Calculated properties

Calculations on C10H6Cl2N2O4 (P-1, no. 2) (-1% (001) biaxial strain) with r2SCAN+D3(BJ) yield a longest distance from Cl to its first shell of neighbours of 1.721 Å.
Calculations on Ni2Cu2Al3 (I4mm) (+2.4% biaxial strain in the (001) plane) with rev-vdW-DF2 yield a theoretical band gap of 0.00 eV.
Calculations on CoNi3Au2Sn8 (Pm, no. 6) with DFT (PBEsol) yield an energy of formation of -0.25 eV per atom.
Calculations on Cu7Pb (Fm-3m, no. 225) with PET-OMAD-S (machine-learned potential) yield a longitudinal speed of sound in a polycrystal of 4.200 km/s, a transverse speed of sound in a polycrystal of 1.965 km/s and an elastic Debye temperature of 279.7 K.
Calculations on Na3TaSe4 (I-42m, no. 121) with DFT (PBEsol) yield a bulk modulus of 20 GPa.
Calculations on TiPt (P4/nmm, no. 129) with r2SCAN meta-GGA yield a volume of 16.2 Å³ per atom. In experiments on TiPt (Pm-3m), the volume is 16.26 Å³/atom (diffraction).
With PET-OMat-S (machine-learned potential), we obtain for NbFe2Al (P4/mmm, no. 123) (remark: without LO-TO splitting) a top optical phonon of 380 cm⁻¹.
Calculations on Pb3CdS2Se2 (R3m, no. 160) (-0.75% (11-20) biaxial strain) with HSE06 hybrid DFT yield a theoretical band gap of 1.00 eV.
With optB88-vdW, we obtain for Ti2FePd9 (P4/mmm, no. 123) a density of states within about 0.4 eV of the Fermi level of 0.606 states/eV per atom, a spin polarisation near the Fermi level of -28.79 % and a largest spin moment on one atom of 3.387 μB.
Calculations on a sheet of NbMoS4 (+4% biaxial strain in its plane) with GFN1-xTB (tight binding) yield a density of states within about 0.2 eV of the Fermi level of 1.057 states/eV per atom, an energy relative to the unstrained cell of 27.52 meV/atom and a mean in-plane stress, positive in tension of 3.182 N/m.
With r2SCAN meta-GGA, we obtain for InGa2BSb4 (R3m) a bulk modulus of 56 GPa.
Calculations on rock-salt InN with DFT (PBEsol) (remark: doubtful: the average over energy may be far from the value at the Fermi level itself, and can even change the other way) yield a density of states within about 0.4 eV of the Fermi level of 0.143 states/eV per atom.
Calculations on MgRh2S4 (Fd-3m, no. 227) with PET-OMat-S (machine-learned potential) yield a lowest optical phonon at the zone centre (negative if imaginary) of 123.7 cm⁻¹.
With OFR2, we obtain for Cu3AsS4 (Fmm2, no. 42) a density of states within about 0.4 eV of the Fermi level of 0.212 states/eV per atom.
With MEAM (force field), we obtain for Fe7Pt (Cmmm, no. 65) (+2% (010) biaxial strain) (remark: doubtful: it relaxed to a cell whose proportions differ from the given one's by over 8%) a volume of 12.6 Å³ per atom.
With PET-MAD-S 1.6 (machine-learned potential), we obtain for LaIn3 (Pm-3m) (on the lattice of CaIn3) (remark: without LO-TO splitting) a top optical phonon of 140 cm⁻¹.
With MS2, we obtain for MgAu2CoC (P4/mmm, no. 123) a net moment of 0.31 μB per atom.
With mBEEF, we obtain for V2RuIrRh8 (C2/m, no. 12) a density of states within about 0.4 eV of the Fermi level of 0.877 states/eV per atom.
Calculations on Mg3Zn2CdS3Se3 (Cm) with DFT (PBEsol) yield a volume of 23.4 Å³ per atom.
With r2SCAN meta-GGA, we obtain for Ba2ZnSeO6 (R-3m, no. 166) (cell parameters taken from Ba2ZnTeO6) a theoretical smallest direct gap of 1.258 eV.
With rev-vdW-DF2, we obtain for ZrAu2 (Cmmm, no. 65) (remark: doubtful: it includes the strain energy of another functional's geometry) an energy of formation of -0.56 eV per atom.
Calculations on Sr2Ta2O7 (Cmc21, no. 36) with r2SCAN meta-GGA yield a volume of 14.1 Å³ per atom. As measured, it has a volume of 13.84 Å³/atom (diffraction).
With r2SCAN meta-GGA, we obtain for Al8P4As3Sb (P3m1, no. 156) an energy of formation of -0.60 eV per atom.
Calculations on Hf3Co3Cu4 (P3m1, no. 156) with optPBE-vdW (remark: doubtful: it includes the strain energy of another functional's geometry) yield an energy of formation of 0.31 eV per atom.